Calculated properties

the Ga3As2Sb(100) surface (I-4m2) (film thickness 6.2 Å) was studied in GGA-PBEsol, where its mean distance to the nearest neighbour equals 2.499 Å, its distance between the film's outermost nuclei equals 4.843 Å and its shortest distance between two atoms equals 2.460 Å.
Within GGA-PBEsol, Hf2Ge (I4/mcm) is found to have a lattice constant a of 6.539 Å and a lattice constant c of 5.259 Å. Experimentally, Hf2Ge (I4/mcm) has a = 6.574, c = 5.361 Å (CuAl2 type).
An As substitutional on Si (next to 2 Si and 4 Ti) in ordered Hf0.25Ti0.75Si2 (C2) (1 out of 24) was studied in r²SCAN, where its substitution energy equals 0.59 eV.
In2NP (P3m1) was studied in GGA-PBE, where its lattice constant a equals 3.879 Å, its lattice constant c equals 6.441 Å, its density equals 5.432 g/cm³, its mean distance to the nearest neighbour equals 2.296 Å and its mean distance from In to its nearest neighbour equals 2.254 Å.
ordered Si0.5Ge0.5 (Amm2) was studied in GGA-PBE, where its volume equals 22.0 Å³/atom.
the rutile germanium dioxide(001) surface (film thickness 4.3 Å) was studied in GGA-PBEsol (remark: doubtful), where its mean distance to the nearest neighbour equals 1.781 Å and its shortest distance between two atoms equals 1.761 Å.
Within GGA-PBE, In2CS (R3m) is found to have a formation energy of 0.24 eV/atom.
Within GGA-PBE, a neutral Co monovacancy in cobalt blue (CoAl2O4) (supercell of 56 atoms) is found to have a net spin moment of the cell of 2.927 μB and a largest spin moment on one atom of 2.670 μB.
hexagonal close-packed palladium was studied in revPBE, where its volume equals 15.7 Å³/atom. In the lab, Pd (Fm-3m) shows a volume of 14.75 Å³/atom (diffraction).
Within GGA-PBE, NbRuCoAl (P4mm) is found to have a density of states within about 0.2 eV of the Fermi level of 0.717 states/eV per atom and a mean Fermi velocity of 2.931 10⁵ m/s.
The (11-20) surface of Hf2Zr2CN3 (R3m) (8.1 Å film) was studied in GGA-PBEsol, where its surface energy equals 3.14 J/m2.
ordered W0.5Mo0.5O3 (Pm) was studied in vdW-DF-C09, where its theoretical band gap equals 1.19 eV.
A neutral S monovacancy (site 2 of 6) in MgCd4ZnS6 (P3m1) (36-atom supercell, elemental reference states) was studied in revPBE (remark: doubtful: it includes the strain energy of another functional's geometry), where its formation energy equals 2.34 eV.
A free-standing 2D crystal of NbSeSBr2 (P-1) (2-layer slab) was studied in PBE+D3(BJ), where its ionization potential equals 5.16 eV.
The (110) surface of InGaP2 (Pmn21) (10.7 Å film) was studied in PBE0@PBE, where its electron affinity equals 2.98 eV.
the CoNi2Al2(010) surface (Imm2) (film thickness 7.0 Å) was studied in GGA-PBE, where its work function equals 4.56 eV.
Within GGA-PBEsol, a neutral H interstitial in rhombohedral Sb (R-3m) (32-atom cell, from the pure elements) is found to have a formation energy of 0.97 eV.
Hf2RuNi (P4/mmm) was studied in PET-OMat-S (machine-learned potential), where its shear modulus (Hill average) equals 57.97 GPa, its Young's modulus (Hill average) equals 155.9 GPa, its elastic constant C11 equals 262.2 GPa, its elastic constant C12 equals 110.6 GPa, its elastic constant C13 equals 135.7 GPa and its elastic constant C33 equals 215.3 GPa.
Within HSE, Si (C2/m) is found to have a theoretical widest gap near the Fermi level of 0.903 eV and a theoretical gap between filled and empty levels of 0.903 eV. In the lab, Si (phase not stated) shows a band gap of 1.12 eV (298 K, indirect, bulk).
Within PET-OMat-S (machine-learned potential), PdGa2Al2Ge (R3m) is found to have a formation energy of -0.25 eV/atom.
Within HSE06@PBE, LiSbSe2 (P21/m) (remark: doubtful: the step to a band edge, which was taken from another method's bands, may not hold here) is found to have a theoretical smallest direct gap of 0.411 eV.
Within GGA-PBEsol, Cs2RbI3 (I4/mmm) is found to have a formation energy of -1.69 eV/atom.
Within GGA-PBE, the (11-20) surface of GeSi2C2Sn (P3m1) (6.9 Å film) (remark: doubtful: it includes the strain energy of another functional's geometry) is found to have a surface energy of 0.89 J/m2.
Within PBE0, Sb substituting for Zr in ZrSiO4 (Imm2) (under -1.5% of biaxial strain in the (110) plane (on the ordered crystal's own axes), 25% Sb) (remark: doubtful) is found to have a theoretical widest gap near the Fermi level of 2.764 eV. In the lab, undoped ZrSiO4 (amorphous) shows a band gap of 6.0 eV.